With PBEsol, we obtain for Cu2NiPt in Pmm2 a near-Fermi-level density of states (DOS, window half-width ≈ 0.2 eV) of 0.987 states/eV per atom, a mean Fermi speed of 2.759 10⁵ m/s, a Hill-averaged shear modulus GH of 73.01 GPa, a Young's modulus (Voigt–Reuss–Hill average) of 196.1 GPa, a Poisson's ratio (Voigt–Reuss–Hill average) of 0.343 and a polycrystalline longitudinal elastic wave velocity vl of 4.843 km s⁻¹. With PBEsol, we obtain for the (111) facet of bcc gold (slab thickness = 5.6 Å) a computed electronic band gap of 0.00 eV. When bulk Au (Fm-3m) is measured, the band gap is 0 eV (a metal, no gap). With SevenNet-0 (machine-learned potential), we obtain for an isolated sheet of Cl4CrO4V3 a mixing enthalpy ΔH_mix with respect to CrOCl and VOCl in the same 2D structure of 7.776 meV atom⁻¹. With WC, we obtain for the (110) facet of CsCl-type ruthenium monoaluminide (slab thickness = 12.6 Å) a near-Fermi-level density of states (DOS, window half-width ≈ 0.2 eV) of 0.910 states/eV per atom. With optB88-vdW, we obtain for L12 TiPt3 in Pm-3m a near-Fermi-level density of states (DOS, window half-width ≈ 0.2 eV) of 0.439 states/eV per atom and a mean Fermi speed of 2.545 10⁵ m/s. With mBJ, we obtain for Al_Ti (site 2 of 2) in HfO8Ti2Zr in Imm2 (25% Al-doped) (remark: doubtful) a net μ_spin per cell of 1 Bohr magnetons. With r²SCAN, we obtain for BaFe2LaO6 in Fm-3m a near-Fermi-level density of states (DOS, window half-width ≈ 0.4 eV) of 0.209 states/eV per atom, an electron spin polarization in an energy window around EF of -0.09 % and a maximum local spin moment of 3.480 Bohr magnetons. With PET-OMat-S (machine-learned potential), we obtain for CdCu2 Laves phase in P63/mmc a formation enthalpy of 0.01 eV atom⁻¹. Measurements on CdCu2 (MgZn2 type (C14), P63/mmc) find a formation enthalpy of -6.4 kJ/mol (298 K). With PBE+D3(BJ), we obtain for a sheet of WS2 in P63/mmc (1 layer) a formation enthalpy of -0.87 eV atom⁻¹. Calculations on the (100) facet of trisodium vanadate (Na3VO4) in I-42m (slab thickness = 10.0 Å) with PBEsol yield a surface formation energy of 0.74 J/m². Calculations on an isolated sheet of Mo2S3Se in C2/m (thickness of 2 layers) with PBE0@PBE yield an E_vac − E_CBM of 3.79 eV. Calculations on the (001) surface of Ca2InN in Cmcm (10.0 Å film) with r²SCAN yield a surface formation energy of 0.69 J/m². Calculations on Sb_S in CGa2S in R3m (on 1 of 7 sublattice sites) with PBEsol+D3 (remark: doubtful: it includes the strain energy of another functional's geometry) yield a substitution energy E_sub of 3.17 eV. Calculations on Cu4PtY in F-43m with LDA yield an a-axis lattice constant of 6.869 Å. Calculations on BiNbO6Sn2 in R3 with HSE06@PBE yield a computed direct gap Eg,dir of 3.449 eV. With PBE, we obtain for CuLiNaO8W2 in P1 a maximum local spin moment of 0.602 Bohr magnetons. Calculations on the (001) surface of orthorhombic PtSi in Pnma (5.9 Å film) with PBEsol yield a surface formation energy of 1.69 J/m². Calculations on the (111) surface of VIr3 in Pm-3m (11.0 Å film) with PBEsol yield a ⟨dNN⟩ of 2.591 Å, a film thickness measured between the outermost atomic centers of 8.651 Å and a shortest nearest-neighbor distance of 2.546 Å. With PBEsol, we obtain for Co_Cr in spinel cadmium thiochromite in Fd-3m (12.5% Co-doped) a net μ_spin per cell of 21 Bohr magnetons and a maximum local spin moment of 2.687 Bohr magnetons. With PBE, we obtain for the (010) surface of WTa in Cmmm (13.7 Å film) an electron work function of 4.78 eV. Calculations on a sheet of Sn2SSe in P21/m (2 layers) with LAK yield an E_vac − E_CBM of 3.20 eV. With PBE, we obtain for the (100) facet of hafnium dioxide (HfO2) in Pca21 (slab thickness = 13.2 Å) a computed electronic band gap of 4.16 eV. In experiments on bulk HfO2 (phase not stated), the band gap is 5.8 eV (approximate). With PET-OMat-S (machine-learned potential), we obtain for Ti_W in MoN2W in P63/mmc (on 1 of 8 sublattice sites) a substitution energy E_sub of -3.06 eV. With PBEsol, we obtain for Ti3W2Al11 in P4mm an a-axis lattice constant of 3.842 Å and a lattice parameter c of 16.47 Å.